Calculated properties

Task: estimate the DFT-PBEsol result for LuSiO (R-3m).
Answer: volume 16.0 Å³ per atom

Q: What does DFT-PBEsol give for KNaBeGeBr6 (R3)?
A: The volume is 31.9 Å³ per atom.

Q: What does DFT-PBEsol give for Tb2O2Se (No. 139)?
A: The volume is 17.2 Å³ per atom.

Q: What does DFT-PBEsol give for the gallium bismuth sulfide GaBiS2 (No. 15)?
A: The volume is 22.2 Å³ per atom.

Task: estimate the DFT (LDA) result for Sc3Au2In (P4/mmm).
Answer: volume 19.0 Å³ per atom

Q: What does MACE-MPA-0 (machine-learned potential) give for Ta5Al (Cmmm) (+1.5% uniaxial strain along [010])?
A: The volume is 17.8 Å³ per atom.

Task: estimate the DFT-PBEsol result for the lutetium cobalt copper carbide LuCo3CuC (No. 191) (-0.8% uniaxial strain along [0001]).
Answer: volume 11.5 Å³ per atom

Q: What does DFT-HSE06 give for Sc4FeZn3 (P4/mmm)?
A: The volume is 17.9 Å³ per atom.

Task: estimate the DFT-r2SCAN result for the hafnium titanium selenide HfTi3Se8 (No. 12) (-0.75% biaxial strain in the (001) plane).
Answer: volume 22.5 Å³ per atom

In experiments on TaSe2 (P63/mmc), the volume is 21.58 Å³/atom (diffraction).
Q: What does r²SCAN+D3(BJ) give for 4H(a)-TaSe2?
A: The volume is 22.1 Å³ per atom.

Q: What does DFT-PBEsol give for the cesium potassium yttrium bromide Cs2KYBr6 (No. 225) (+1.2% biaxial strain in the (001) plane)?
A: The volume is 40.2 Å³ per atom.

Q: What does DFT-PBEsol give for LuZnPO (No. 166) (+2.4% uniaxial strain along [0001])?
A: The volume is 15.7 Å³ per atom.

Measurements on unstrained Ag2SiO3 (P212121) find a volume of 13.35 Å³/atom (diffraction).
Q: What does DFT-r2SCAN give for Ag2SiO3 (P212121) (+0.75% biaxial strain in the (001) plane)?
A: The volume is 13.5 Å³ per atom.

Task: estimate the DFT-PBEsol result for CaLaZn (I4mm) (+0.8% uniaxial strain along [100]).
Answer: volume 29.1 Å³ per atom

Q: What does DFT-r2SCAN give for Ca2Fe2N3 (C2/m) (-0.8% uniaxial strain along [010])?
A: The volume is 12.2 Å³ per atom.

Q: What does PET-OMat-S (machine-learned potential) give for the Au-Ag-Sn compound Au15AgSn4 (No. 123)?
A: The volume is 19.3 Å³ per atom.

Q: What does DFT-PBEsol give for Ge10Sn3SiC2 (No. 8)?
A: The volume is 21.4 Å³ per atom.

Task: estimate the DFT-PBEsol result for Zr4MnCu (P4/mmm).
Answer: volume 18.1 Å³ per atom

When unstrained NbNi3 (Pmmn) is measured, the volume is 12.32 Å³/atom (diffraction).
Q: What does DFT-PBEsol give for the Nb-Ni compound NbNi3 (No. 59) (-1% uniaxial strain along [100])?
A: The volume is 11.8 Å³ per atom.

Q: What does vdW-DF3-opt1 give for Sb4SeS2 (No. 166)?
A: The volume is 26.3 Å³ per atom.

Q: What does HSE06+D3 give for HfSn2SSe5 (No. 156) (-1.5% uniaxial strain along [1-100])?
A: The volume is 25.6 Å³ per atom.

Q: What does SevenNet-0 (machine-learned potential) give for the Mn-Co-Ni compound MnCo2Ni5 (No. 65)?
A: The volume is 11.0 Å³ per atom.

Q: What does DFT-r2SCAN give for the Pt-Zn compound Pt5Zn (No. 123)?
A: The volume is 14.9 Å³ per atom.

Q: What does DFT-PBEsol give for the Mo-Re compound Mo5Re (No. 12)?
A: The volume is 15.2 Å³ per atom.

Q: What does rev-vdW-DF2 give for Sr2Pb4O4BrCl3 (No. 1) (-1% biaxial strain in the (001) plane)?
A: The volume is 24.3 Å³ per atom.

Task: estimate the DFT (LDA) result for In3SbAs2 (No. 44).
Answer: volume 29.8 Å³ per atom

Task: estimate the MACE-MPA-0 (machine-learned potential) result for the Co-Pd-Ni compound CoPdNi3 (No. 44) (-1.2% uniaxial strain along [001]).
Answer: volume 11.9 Å³ per atom

Experiment gives unstrained YN (Fm-3m) a volume of 14.50 Å³/atom (diffraction).
Q: What does revTPSS give for rocksalt YN (No. 225) (-0.5% biaxial strain in the (111) plane)?
A: The volume is 14.6 Å³ per atom.

Q: What does HSE06+D3 give for CH3F2NOS (No. 2) (+2% biaxial strain in the (100) plane)?
A: The volume is 11.7 Å³ per atom.

Q: What does DFT-r2SCAN give for Sn3As2Se6 (No. 147)?
A: The volume is 28.5 Å³ per atom.

Task: estimate the DFT-HSE06 result for LiCoSi2O6 (No. 146).
Answer: volume 7.8 Å³ per atom

Q: What does DFT-PBEsol give for the titanium nickel gallium nitride Ti4NiGaN2 (No. 187) (-0.5% uniaxial strain along [1-100])?
A: The volume is 12.1 Å³ per atom.